Computed values

Q: What does PBE give for the (001) surface of NiB (space group Cmcm) (4.5 Å film)?
A: The work function is 5.22 eV.

Q: What does r2SCAN give for W on the Nb site in Ti<sub>2</sub>TaNbRu<sub>4</sub> (space group R-3m, No. 166) (1-in-4 replacement)?
A: The density of states within about 0.4 eV of the Fermi level is 1.071 states/eV per atom.

Task: estimate the PBE result for Sn2SSe (space group Pmn21).
Answer: volume 26.9 Å³ per atom

Q: What does PET-MAD-S 1.6 (machine-learned potential) give for an InC(0001) slab (space group P6<sub>3</sub>/mmc, No. 194) (12.5 Å thick film)?
A: The surface energy is 0.50 J/m².

Task: estimate the PBE result for zirconium titanate (space group P2/c, No. 13).
Answer: volume 13.2 Å³ per atom

Task: estimate the r2SCAN result for a WGeSi(100) slab (space group Ibam, No. 72) (12.0 Å thick film).
Answer: work function 4.54 eV

Q: What does LAK give for an alpha-tin monosulfide(010) slab (space group Pnma, No. 62) (8.0 Å thick film) (remark: doubtful: it includes the strain energy of another functional's geometry)?
A: The surface energy is 0.37 J/m².

Q: What does MACE-MPA-0+D3(BJ) (machine-learned potential) give for InAlO<sub>3</sub> (space group R32, No. 155)?
A: The formation energy is -2.44 eV per atom.

Q: What does LDA give for Mg6CrZnO8 (space group P4/mmm)?
A: The density of states within about 0.4 eV of the Fermi level is 0.087 states/eV per atom, the spin polarisation near the Fermi level is 40.56 % and the largest spin moment on one atom is 3.417 μB.

Q: What does r²SCAN+rVV10 give for a two-dimensional crystal of chromium(II) bromide (space group C2/m, No. 12) (1-layer) (remark: not the ground state)?
A: The calculated band gap is 0.98 eV.

Task: estimate the HSEsol result for Y<sub>4</sub>Hf<sub>3</sub>SnO<sub>14</sub> (space group R-3m, No. 166).
Answer: calculated band gap 5.14 eV

Task: estimate the PBE result for dhcp aluminum.
Answer: density of states within about 0.4 eV of the Fermi level 0.395 states/eV per atom

Task: estimate the PBEsol result for Ni<sub>2</sub>CuAl<sub>3</sub> (space group Cmmm, No. 65).
Answer: density of states within about 0.4 eV of the Fermi level 0.298 states/eV per atom

Task: estimate the PBE+D3(BJ) result for a two-dimensional crystal of MoSeTe (space group R3m, No. 160) (1-layer).
Answer: formation energy -0.33 eV per atom

Q: What does PBE+D3(BJ) give for a two-dimensional crystal of WMo<sub>2</sub>S<sub>3</sub>Se<sub>3</sub> (space group Cm, No. 8) (number of layers: 2)?
A: The cleavage energy is 0.62 J/m².

Q: What does optB88-vdW give for the (110) surface of ZnSnSb2 (space group I-42d) (8.9 Å film)?
A: The electron affinity is 4.47 eV.

Q: What does LDA give for a (110) slab of hawleyite (cadmium sulfide) (12.6 Å thick film)?
A: The ionization potential is 6.06 eV.
In experiments on CdS (phase not stated), the ionisation energy is 6.7 eV (single crystal, (110) face, 1x1 surface).

Q: What does HSE06@PBE give for a fluorite calcium fluoride(111) slab (15.7 Å thick film)?
A: The ionization potential is 9.86 eV.
Experimentally, CaF2 (Fm-3m) has an ionisation energy of 11.96 eV (printed as work function, Fermi energy plus half the gap).

Task: estimate the LDA result for SnGeSi<sub>10</sub> (space group Cm, No. 8).
Answer: mean electron effective mass 0.25 electron masses

Task: estimate the r2SCAN result for As substituting for C (next to 3 Mo and 1 Si) in MoSiC2 (space group P63mc) (1 in 16).
Answer: substitution energy -0.42 eV

Task: estimate the r²SCAN+rVV10 result for Zr (space group Cmcm) (under -1.5% of biaxial strain in the (10-10) plane).
Answer: density of states within about 0.4 eV of the Fermi level 0.948 states/eV per atom

Q: What does r2SCAN give for the (100) surface of AgCuAl2 (space group Imm2) (4.4 Å film) (remark: doubtful: it includes the strain energy of another functional's geometry)?
A: The surface energy is 1.21 J/m².

Q: What does PBE+D3(BJ) give for GeP (space group C2/m)?
A: The lattice constant a is 14.41 Å, the lattice constant b is 3.689 Å, the lattice constant c is 8.976 Å, the density is 4.361 g/cm³, the mean distance to the nearest neighbour is 2.367 Å and the β of the conventional cell is 97.28 °.
As measured, it has a = 15.14, b = 3.638, c = 9.19 Å (on the paper's own axes). As measured, GeP (tetragonal high-pressure phase (distorted NaCl), quenched, I4mm) has a density of 4.9 g/cm³ (X-ray density).

Q: What does r2SCAN give for Co on the Ag site in zinc-blende silver iodide (1-in-16 replacement)?
A: The lattice constant a is 6.548 Å, the mean distance from the doped site to its 4 nearest neighbours is 2.627 Å and the change in volume per atom is -1.297 %.